4H-CdBr2: theory against experiment

### Lattice constant c
| source | value | notes |
|---|---|---|
| expt. | 12.561 Å | 4-layer polytype, single crystal, single-crystal X-ray diffraction |
| PBE+D3(BJ) | 12.56 Å | calculated |
| HSE06+D3 | 12.84 Å | calculated |

### Lattice constant a
| source | value | notes |
|---|---|---|
| expt. | 3.985 Å | 4-layer polytype, single crystal, single-crystal X-ray diffraction |
| PBE+D3(BJ) | 3.997 Å | calculated |
| HSE06+D3 | 4.021 Å | calculated |